DFT results

PET-OMAD-S (machine-learned potential) predicts that cubic intermetallic LiRhIn₂ in Fm-3m has a volume of 16.6 Å³ per atom. PET-MAD-S 1.6 (machine-learned potential) predicts that tetragonal intermetallic MoCrNi₂ in P4/mmm ((001) biaxial strain, ε = +1.2%) has a volume of 12.0 Å³ per atom. LAK predicts that trigonal Si₂CGe in P3m1 (-2.4% axial strain in the [0001] direction) has a volume of 15.4 Å³ per atom. PBEsol gives monoclinic intermetallic IrRhPd₂ in C2/m (-1% axial strain in the [001] direction) a volume of 14.0 Å³ per atom. PBEsol predicts that orthorhombic TiVO₄ (titanium vanadium oxide) in Cmmm has a volume of 10.0 Å³ per atom. PET-OMat-S+D3(BJ) (machine-learned potential) predicts that wurtzite zinc sulphide in P6₃mc has a volume of 19.5 Å³ per atom. As measured, ZnS (P63mc) has a volume of 19.81 Å³/atom (diffraction). PBEsol gives tetragonal magnesium hydride a volume of 10.0 Å³ per atom. In the lab, it shows a volume of 10.27 Å³/atom (diffraction). BKS (force field) gives hexagonal silicon dioxide in P6₂22 ((0001) biaxial strain, ε = +2%) a volume of 14.0 Å³ per atom. Measurements on unstrained SiO2 (P6222) find a volume of 13.23 Å³/atom (diffraction).